Calculated properties

SevenNet-0 (machine-learned potential) predicts that MgTlSbBr6 (P312) (pressure: 2 GPa) has a mean atomic volume of 32.9 A^3/atom.
DFT (PBEsol) gives Sr3NiAs2O9 (P-3m1) a mean atomic volume of 11.3 A^3/atom.
As measured, PbCa3H2 (Cmcm) has a volume of 22.45 Å³/atom (296 K, diffraction). WC predicts that PbCa3H2 (Cmcm) has a mean atomic volume of 21.6 A^3/atom.
As measured, NpAs (Fm-3m) has a volume of 24.67 Å³/atom (diffraction). HSE06 hybrid DFT predicts that B2 neptunium monoarsenide has a mean atomic volume of 23.3 A^3/atom.
DFT (PBEsol) predicts that ordered In0.4Ga0.4Al0.2Sb (C222_1) (remark: doubtful: it relaxed to a cell whose proportions differ from the given one's by over 8%) has a mean atomic volume of 31.0 A^3/atom.
r2SCAN meta-GGA gives Cr6NiPt (Pm-3) a mean atomic volume of 11.9 A^3/atom.
r2SCAN meta-GGA gives CaNiGa6 (P4/mmm) a mean atomic volume of 17.6 A^3/atom.
PET-OMat-S (machine-learned potential) gives Bi4La5Sb (Immm) a mean atomic volume of 36.6 A^3/atom.
SevenNet-l3i5 (machine-learned potential) predicts that Ni4PtPd2Mn (P4/mmm) has a mean atomic volume of 12.9 A^3/atom.
MS-B86bl gives Sc2Te (P6_3mc) a mean atomic volume of 26.7 A^3/atom.
DFT-LDA gives Zn2Hg2PbSe5 (R3m) a mean atomic volume of 27.5 A^3/atom.
r2SCAN meta-GGA predicts that UPd4Al (F-43m) has a mean atomic volume of 17.2 A^3/atom.
MS-B86bl predicts that Ta7Cr (R-3m) has a mean atomic volume of 17.0 A^3/atom.
PET-OMat-S (machine-learned potential) predicts that sodium trichloride (NaCl3) (R-3m) (under uniaxial strain of -0.5% in the [1-100] direction) has a mean atomic volume of 30.7 A^3/atom.
HSE06 hybrid DFT predicts that LuKO2 (P6_3/mmc) (pressure: 5 GPa) has a mean atomic volume of 14.7 A^3/atom.
DFT (PBEsol) predicts that Pb2Ir3Sc2 (R3m) has a mean atomic volume of 18.9 A^3/atom.